Calculated properties

Calculations on MgCd₅Se₆ (space group No. 21) with GGA-PBEsol yield a volume of 27.8 Å³/atom. Calculations on V₂MoTe₆ (space group No. 12) (-0.75% [010] uniaxial strain) with DFT-LDA yield a volume of 23.8 Å³/atom. With DFT-LDA, we obtain for NiAl₄ (space group No. 166) a volume of 14.3 Å³/atom. Calculations on WAlO4 (space group P21/c) with GGA-PBEsol yield a volume of 10.1 Å³/atom. As measured, WAlO4 (C2/m) has a volume of 9.78 Å³/atom (diffraction). Calculations on YPtAg (space group No. 63) with r2SCAN+rVV10 yield a volume of 20.1 Å³/atom. Calculations on KNaLiVTe₄ (space group No. 82) with GGA-PBEsol yield a volume of 32.9 Å³/atom. With r2SCAN+D3(BJ), we obtain for CrIrTe (space group Cmcm) a volume of 19.9 Å³/atom. With PET-MAD-S 1.6 (machine-learned potential), we obtain for Cd₂Pb₂BiAs₃ (space group No. 5) a volume of 32.0 Å³/atom.